Calculated properties

| Crystal | Symmetry | Method | Result | measured |
|---|---|---|---|---|
| Ba6Au3P | P21/c | HSE06 | theoretical E_g 0.0 eV | - |
| monoclinic BaWO3(SeO3) | No. 14 | r²SCAN | EFG V_zz (Se) -35.5 ×10²¹ V/m²; EFG asymmetry (Se) 0.03 | - |
| tetragonal Li2BaGeS4 | No. 121 | HSE06 | theoretical min. direct gap 3.25 eV; theoretical E_g (with SOC) 3.25 eV | band gap 3.66 eV (tetragonal), band gap 3.66 eV (powder) |
| trigonal SrCoIO6 | No. 149 | r²SCAN | V/N 13 Å^3/atom | - |